In experiments on WO2 (P21/c) at ambient pressure, the volume is 11.09 Å³/atom (diffraction). rutile WO2 (space group P42/mnm) (at 1.5 GPa) was studied in GGA-PBEsol, where its atomic volume equals 10.9 Å³/atom.

Within r²SCAN, FeSn2 (space group I4/mcm) (+4.5% shear strain between [100] and [001]) is found to have a total magnetic moment per atom of 0.60 μ_B/atom.

cubic FeMnRb2C6N6 (space group Fm-3m, no. 225) (+1% uniaxial strain along [111]) was studied in PBEsol+DMFT, where its max. long-lived d moment (PM state) equals 1.325 μ_B and its largest unscreened (instantaneous) d-shell local moment equals 1.790 μ_B.

trigonal GaZn2Y3 (space group P-3m1, no. 164) was studied in HSE, where its bulk modulus K equals 65 GPa.

Within PBEsol+DMFT, tetragonal Al4CoSc2Ge2 (space group I4/mmm, no. 139) is found to have a max. long-lived d moment (PM state) of 0.034 μ_B, a largest unscreened (instantaneous) d-shell local moment of 1.280 μ_B and a quasiparticle mass renormalization of 1.039.

hexagonal TiMgTe2 (space group P63/mmc, no. 194) was studied in HSE, where its calculated Eg equals 0.18 eV.

tetragonal Hg5S2Te3 (space group I-4m2, no. 119) was studied in SG4, where its heat of formation equals -0.09 eV/atom.

Within MS2, cubic RhMnTiGe (space group F-43m, no. 216) is found to have a heat of formation of -0.72 eV/atom.